Computed values

| formula | symmetry | functional | remark | result | experimental value |
|---|---|---|---|---|---|
| CePdBi | F-43m | r²SCAN+rVV10 | the magnetic order is undecided | total magnetic moment per atom 0.00 μ_B/atom | - |
| lithium cyanide | Pnma | r2SCAN meta-GGA | - | average volume per atom 17.5 Å³/atom | volume = 17.69 Å³/atom (diffraction) |
| YAlSi | P-6m2 | r2SCAN meta-GGA | - | phonon-limited resistivity at 300 K along the most conductive direction (r2SCAN) 25.99 uOhm cm; maximum-to-minimum directional resistivity ratio from the r²SCAN functional 1.14; r2SCAN electron-phonon resistivity at 77 K in the Ziman approximation 3.51 uOhm cm; temperature coefficient of the phonon-limited resistivity at 300 K in r2SCAN 0.39 % per K; Drude relaxation time at 300 K (r2SCAN) 40.8 fs; r2SCAN plasma frequency 2.10 eV | - |
| CaYN2H | R3m | r²SCAN+rVV10 | - | total magnetic moment per atom 0.00 μ_B/atom | - |
| silver tricyanomethanide | R-3c | r2SCAN meta-GGA | - | E_form 0.53 eV/atom | - |
| TlAsTe2 | R-3m | r²SCAN+rVV10 | - | signed distance to the hull of all other phases (positive above) 18 meV atom⁻¹ | - |
| URe3C | Pm-3m | r²SCAN, from the optical spectrum | - | ω_p,intra 4.44 eV | - |
| CaGe3Sb3Te | P4/mmm | r2SCAN meta-GGA | - | calculated E_g 0.00 eV | - |
| Na3HO | R-3m | HSE06 hybrid DFT | - | calculated minimum direct band gap 3.88 eV | - |
| LiMgPdAl | F-43m | GGA-PBEsol | - | resistivity ρ at 300 K 5.5 uOhm cm | - |
| WSeBr4 | Cm | r²SCAN+rVV10 | - | E_form -0.45 eV/atom | - |
| SrNiO2 | Cmcm | r²SCAN+U | - | mass density 5.36 g/cm3; signed distance to the hull of all other phases (positive above) 128 meV atom⁻¹ | - |
| CsK4SbTe | P4/mmm | HSE06 hybrid DFT | - | calculated minimum direct band gap 1.25 eV | - |
| Pt2HgBi | P-6m2 | r2SCAN meta-GGA | - | λ_ep⟨(ħω)²⟩ 36 meV²; ω_log (r2SCAN) 7.9 meV | - |
| Rb2(N3)Cl | I4/mmm | HSE06 hybrid DFT | - | calculated minimum direct band gap 5.73 eV | - |
| YBi2O4Br | P4/mmm | rev-vdW-DF2 | - | mass density 7.75 g/cm3; signed distance to the hull of all other phases (positive above) -66 meV atom⁻¹ | - |